Simulation summary

Experiment gives YNbO4 (C2/c) a band gap of 4.1 eV (powder, absorption edge and luminescence excitation). AM05 predicts that tetragonal yttrium orthoniobate in #88 has a calculated band gap of 3.77 eV.
DFT-HSE06 gives WMoRu2 in P4/mmm a DOS within ~0.2 eV of EF of 0.770 states/eV per atom and a Fermi-surface average of vF of 7.385 10⁵ m/s.
WC gives Bi3In5S3 in #25 (remark: doubtful: it includes the strain energy of another functional's geometry) a heat of formation of -0.15 eV/atom.
rev-vdW-DF2 gives TiAg2Cl6 in #148 a C13 of 16.76 GPa, a C33 of 40.65 GPa, a C44 of 7.61 GPa, a Poisson's ratio (Voigt–Reuss–Hill average) of 0.359, an isotropic aggregate VP of 3.033 km/s and a transverse wave speed cT in a polycrystalline solid of 1.421 km/s.